Calculated properties

Within r²SCAN, a (001) slab of Na4Pd2O [Pmma, No. 51] is found to have a γ_surf of 0.41 J m⁻².
Within PBEsol, TiPd3 [P63/mmc, No. 194] is found to have an ω_p,min over all directions of 2.44 eV, a max. eigenvalue of the ω_p tensor of 2.82 eV, a plasma frequency for light polarized along a of 2.44 eV, an ω_p (E ∥ b) of 2.44 eV, an ω_p,c of 2.82 eV and an rms group velocity of electrons at the Fermi energy of 2.64 10⁵ m/s.
LiC5 [Cmmm, No. 65] was studied in r²SCAN, where its density ρ equals 2.21 g/cm^3, its energy above the convex hull of competing phases equals 36 meV/atom, its atomization energy per atom equals 6.60 eV/atom and its DOS(E_F) equals 0.16 per eV per atom.
Within HSE06, GaAl3O6 [Pna21] is found to have a net magnetization of 0.00 μB per atom.
Within r2SCAN+rVV10, Cs2ZnSnTe4 [Fddd, No. 70] (temperature: 300) is found to have a r2SCAN BTE lattice thermal conductivity along c at 300 K of 0.25 W/mK.
Cs5Tl3Ni8Cr12O48 [R3, No. 146] (temperature: 300) was studied in r2SCAN+U, where its r2SCAN+U BTE 4ph share of heat-carrying phonon scattering at T = 300 K equals 23.8 % and its mean free path at which the normalized cumulative κ_ph reaches 0.5 at 300 K in r²SCAN+U BTE calculations equals 27.5 nm.
c-In2O3 was studied in r²SCAN, where its density ρ equals 7.04 g/cm^3, its energy above the convex hull of competing phases equals -519 meV/atom and its atomization energy per atom equals 4.51 eV/atom. Measurements on In2O3 (Ia-3) find a density of 7.18 g/cm³ (cubic, 298 K) and a cohesive energy of 2152 kJ/mol, or 4.461 eV per atom (cubic, atomization energy at 0 K).
Within a fit to the RPA's screening (on r2SCAN's bands), MnAlSi [I4mm, No. 107] is found to have a screening wave vector of 1.45 Å⁻¹.
Ag2MgGeTe4 [I-42m, No. 121] (temperature: 300, bands: hse06, carriers: holes, doping: 19) was studied in phonons at Γ and the response to a field (r2SCAN+rVV10), where its static dielectric constant used in AMSET equals 12.2 and its effective phonon energy for polar optical scattering equals 22 meV.
CuSiPS [R3m, No. 160] was studied in r2SCAN+rVV10, where its calculated E_g (direct) equals 1.22 eV.
Al2CS [P-3m1] was studied in HSE06, where its formation energy equals -0.69 eV/atom.
Within HSE06 with spin-orbit coupling where it matters, at 300 K, Cd5SeS4 [R3m] is found to have an n-type DOS effective mass m_d* at the HSE06 level of 0.16 m_0.
SrWON2 [Pna21, No. 33] was studied in r2SCANh, where its calculated band-gap energy equals 1.77 eV.
Within Boltzmann equation in PET-OMat, on a structure that the potential relaxed and DFT didn't, BaNd2MgO5 [Immm] (temperature: 300) is found to have a relative weight of the Wigner coherence term in κ_lat at 300 K (BTE with an ML interatomic potential) of 19.23 %, a fraction of the scattering of heat-carrying phonons arising from four-phonon (4ph) processes at 300 K in a Boltzmann transport calculation with a machine learning interatomic potential (MLIP) of 18.9 %, a phonon mean free path at 50% cumulative lattice thermal conductivity at 300 K (BTE, machine-learning potential) of 3.0 nm, a lattice thermal conductivity κ_a at 300 K (Boltzmann transport, ML potential) of 3.25 W/mK, a κ_lat along the b axis at 300 K from the phonon Boltzmann equation with a machine-learned potential of 2.22 W/mK and a κ_L along c at 300 K (MLIP-BTE) of 1.72 W/mK.
TiSnF6 [P1, No. 1] was studied in r²SCAN, where its density ρ equals 4.03 g/cm^3, its energy above the convex hull of competing phases equals 15 meV/atom and its atomization energy per atom equals 4.85 eV/atom.
Within r²SCAN, KSbSe2 [C2/c] is found to have a V/N of 33.5 Å³ per atom. Experiment gives KSbSe2 (P-1) a volume of 30.48 Å³/atom (diffraction).
Within r2SCAN+U, at 300 K with vibrations, TiTaO4 [P21/c, No. 14] is found to have an atomic volume at 300 K with phonon contributions (r2SCAN+U) of 11.51 Å³ per atom.
Ba3SiO [R-3, No. 148] was studied in r²SCAN, where its formation energy equals -1.17 eV/atom.
Within r²SCAN, Mg2PdSb [Fm-3m, No. 225] is found to have a net magnetization of 0.00 μB per atom.
Sr4Ga8Ge15 [R3, No. 146] (temperature: 300) was studied in Boltzmann equation in r2SCAN+rVV10, where its average lattice thermal conductivity at 300 K from the Boltzmann transport equation with r2SCAN equals 0.51 W/mK, its κ_lat along the lowest-conductivity axis (T = 300 K, BTE, r²SCAN) equals 0.49 W/mK, its ratio of maximum to minimum directional lattice thermal conductivity at 300 K from the Boltzmann transport equation with the r2SCAN functional equals 1.11, its mean fractional phonon linewidth ⟨Γ/ω⟩ at T = 300 K from vdW-corrected r²SCAN equals 5.0 % and its off-diagonal share of the phonon thermal conductivity at 300 K (r2SCAN including dispersion interactions) equals 54 %. Measurements on Sr4Ga8Ge15 (type I clathrate, Pm-3n) find a thermal conductivity of 0.9 W/(m K) (298 K).
Within G0W0 with spin-orbit coupling, ZnSiAs2 [I212121] is found to have a calculated band-gap energy of 1.72 eV. Measurements on ZnSiAs2 (chalcopyrite, I-42d) find a band gap of 1.7 eV (298 K).
K2CdBr2Cl2 [Ama2, No. 40] was studied in r2SCAN+rVV10, where its net magnetization equals 0.00 μB per atom.
Heusler ScPd2Al [Fm-3m] (spin-orbit: if heavy) was studied in linear response in r2SCAN, where its electron-phonon coupling strength from r²SCAN with any correction for spin-orbit interaction equals 0.51.
Fe3RhO6 [R3, No. 146] was studied in r2SCAN+U, where its maximum atomic magnetic moment μ_max equals 3.90 Bohr magnetons, its magnetic polarization J equals 0.57 T and its energy gain of the FM state over the most stable alternative spin configuration equals -144 meV per magnetic atom.
The (010) surface of TiRuO4 [Cmmm] was studied in r²SCAN, where its WF equals 5.73 eV.
A (11-20) slab of CuScS2 [P3m1, No. 156] was studied in r²SCAN, where its γ_surf equals 0.73 J m⁻².
MoRuSi [Pnma, No. 62] was studied in r²SCAN, where its bulk modulus K equals 268 GPa.
Within r²SCAN, a (311) slab of K2BiNbO6 [Fm-3m, No. 225] is found to have a γ_surf of 0.79 J m⁻².
Within r²SCAN, a (110) slab of Na2ZnSn4Ge [Cc, No. 9] (remark: may be polar) is found to have a γ_surf of 0.60 J m⁻².
SiB2O5 [C2221, No. 20] was studied in HSE06, where its calculated E_g (direct) equals 7.61 eV.
Within r²SCAN, Pt2MoO4 [C2/c, No. 15] is found to have a V/N of 12.4 Å³ per atom.
Within HSE06, CuSn2SbTe4 [R3m] is found to have a calculated E_g (direct) of 0.29 eV.